Calculated properties

double perovskite Ba₂YNbO₆ was studied in hybrid DFT (HSE06), where its calculated lowest direct bandgap equals 4.50 eV. As measured, it has a band gap of 3.8 eV (powder, diffuse reflectance).
O14 Ru3 Sr6 (P3, trigonal) was studied in hybrid DFT (HSE06), where its calculated lowest direct bandgap equals 1.21 eV.
Ge1 In2 Se4 (C2/m, monoclinic) was studied in r2SCANh, where its calculated lowest direct bandgap equals 1.18 eV, its bandgap calculated with spin–orbit coupling (SOC) equals 0.70 eV, its density ρ equals 5.81 g/cm³ and its signed distance to the hull of all other phases (positive above) equals 92 meV per atom.
Within hybrid DFT (HSE06), Mo2 O6 V1 (P4₂/mnm, tetragonal) is found to have a calculated lowest direct bandgap of 0.80 eV and a density ρ of 5.87 g/cm³.
10H-ZnS (P63mc) was studied in hybrid DFT (HSE06), where its calculated lowest direct bandgap equals 3.29 eV, its density ρ equals 4.05 g/cm³ and its signed distance to the hull of all other phases (positive above) equals -604 meV per atom. In the lab, ZnS (phase not stated) shows a density of 4100 kg/m³ (Ag-activated scintillator). In the lab, ZnS (zincblende, F-43m) shows a band gap of 3.66 eV (300 K, direct).
CrTi2O5 (C2/c) was studied in hybrid DFT (HSE06), where its calculated lowest direct bandgap equals 1.63 eV, its density ρ equals 4.53 g/cm³ and its signed distance to the hull of all other phases (positive above) equals 6 meV per atom.
Ag2 Sn1 Te4 Zn1 (I-4, tetragonal) was studied in r2SCAN+rVV10, where its calculated lowest direct bandgap equals 0.43 eV.
BaZnOSe (P63mc) was studied in hybrid DFT (HSE06), where its calculated lowest direct bandgap equals 3.07 eV and its bandgap calculated with spin–orbit coupling (SOC) equals 2.95 eV.
wurtzite-stannite Cu₂ZnGeS₄ (Pmn2₁, orthorhombic) was studied in DFT (r2SCAN), where its calculated lowest direct bandgap equals 0.91 eV. When Cu2ZnGeS4 (Pmn21) is measured, the smallest direct gap is 2.38 eV (300 K, electrolyte electroreflectance).
Within hybrid DFT (HSE06), Al1 F5 Sr1 (P2₁/c, monoclinic) is found to have a calculated lowest direct bandgap of 9.84 eV and a bandgap calculated with spin–orbit coupling (SOC) of 9.82 eV.
Na3WN3 (Cc) was studied in hybrid DFT (HSE06), where its calculated lowest direct bandgap equals 2.85 eV, its bandgap calculated with spin–orbit coupling (SOC) equals 2.83 eV, its density ρ equals 4.57 g/cm³ and its signed distance to the hull of all other phases (positive above) equals -59 meV per atom.
Within hybrid DFT (HSE06), Ag2 Ge1 S1 Te2 (Cmc2₁, orthorhombic) is found to have a calculated lowest direct bandgap of 0.90 eV.
GdBiSe3 (Pnma) was studied in hybrid DFT (HSE06), where its calculated lowest direct bandgap equals 2.04 eV and its bandgap calculated with spin–orbit coupling (SOC) equals 1.32 eV.
BiZn8O5(BO3)2(OH)3 (C2) was studied in r2SCANh, where its calculated lowest direct bandgap equals 2.08 eV, its bandgap calculated with spin–orbit coupling (SOC) equals 1.91 eV, its density ρ equals 4.63 g/cm³ and its signed distance to the hull of all other phases (positive above) equals 133 meV per atom.
Within hybrid DFT (HSE06), Ge2 K2 O5 (C2/c, monoclinic) is found to have a calculated lowest direct bandgap of 5.06 eV, a density ρ of 3.26 g/cm³ and a signed distance to the hull of all other phases (positive above) of 9 meV per atom.
Within hybrid DFT (HSE06), Cr1 Cs2 H5 (P4/mmm, tetragonal) is found to have a calculated lowest direct bandgap of 3.58 eV.
La3YO6 (R-3) was studied in hybrid DFT (HSE06), where its calculated lowest direct bandgap equals 5.39 eV and its bandgap calculated with spin–orbit coupling (SOC) equals 5.37 eV.
Within hybrid DFT (HSE06), O7 Sb1 Y3 (Cmcm, orthorhombic) is found to have a calculated lowest direct bandgap of 5.13 eV and a bandgap calculated with spin–orbit coupling (SOC) of 4.86 eV.
Within hybrid DFT (HSE06), Ni7GeC32O32 (R3) is found to have a calculated lowest direct bandgap of 3.56 eV.
O6 Sc2 Te1 (P321, trigonal) was studied in hybrid DFT (HSE06), where its calculated lowest direct bandgap equals 5.07 eV and its bandgap calculated with spin–orbit coupling (SOC) equals 4.97 eV.
Within hybrid DFT (HSE06), O1 Si1 Sr3 (Pnma, orthorhombic) is found to have a calculated lowest direct bandgap of 0.76 eV, a bandgap calculated with spin–orbit coupling (SOC) of 0.76 eV, a density ρ of 3.98 g/cm³ and a signed distance to the hull of all other phases (positive above) of -13 meV per atom. Experimentally, it has a band gap of 0.84 eV (powder, diffuse reflectance).
In₂Te₅(II) (C2/c, monoclinic) was studied in hybrid DFT (HSE06), where its calculated lowest direct bandgap equals 1.58 eV and its bandgap calculated with spin–orbit coupling (SOC) equals 1.30 eV.
Within hybrid DFT (HSE06), Ge1 Li2 Pb1 S4 (I-42m, tetragonal) is found to have a calculated lowest direct bandgap of 3.09 eV and a bandgap calculated with spin–orbit coupling (SOC) of 2.14 eV. Experiment gives it a band gap of 2.41 eV (tetragonal).
Within r2SCAN+D4, hexagonal GeSb4Te7 (P-3m1) is found to have a calculated lowest direct bandgap of 0.41 eV.
ZrSnO4 (Cmmm) was studied in DFT (r2SCAN), where its calculated lowest direct bandgap equals 2.81 eV.
KNd2CuS4 (Cmcm) was studied in hybrid DFT (HSE06) (remark: 4f levels left out), where its calculated lowest direct bandgap equals 1.98 eV and its bandgap calculated with spin–orbit coupling (SOC) equals 1.86 eV.
Within hybrid DFT (HSE06), Cd1 Na4 P2 (R-3m, rhombohedral) is found to have a calculated lowest direct bandgap of 1.58 eV and a bandgap calculated with spin–orbit coupling (SOC) of 1.41 eV.
Within hybrid DFT (HSE06), Na1 O2 Tb1 (R-3m, rhombohedral) (remark: 4f levels left out) is found to have a calculated lowest direct bandgap of 5.82 eV.
Within hybrid DFT (HSE06), Na2 S3 Zr1 (C2/m, monoclinic) is found to have a calculated lowest direct bandgap of 2.85 eV and a bandgap calculated with spin–orbit coupling (SOC) of 2.68 eV.
Within hybrid DFT (HSE06), orthorhombic LaBO₃ is found to have a calculated lowest direct bandgap of 6.70 eV, a density ρ of 5.31 g/cm³ and a signed distance to the hull of all other phases (positive above) of -62 meV per atom. Experimentally, LaBO3 (high-temperature monoclinic, P21/m) has a density of 5.12 g/cm³ (X-ray density).
Within hybrid DFT (HSE06), Cd1 Mg1 S4 Zn2 (I-42m, tetragonal) is found to have a calculated lowest direct bandgap of 3.26 eV.
orthorhombic perovskite CaZrO₃ was studied in DFT (r2SCAN), where its calculated lowest direct bandgap equals 4.58 eV.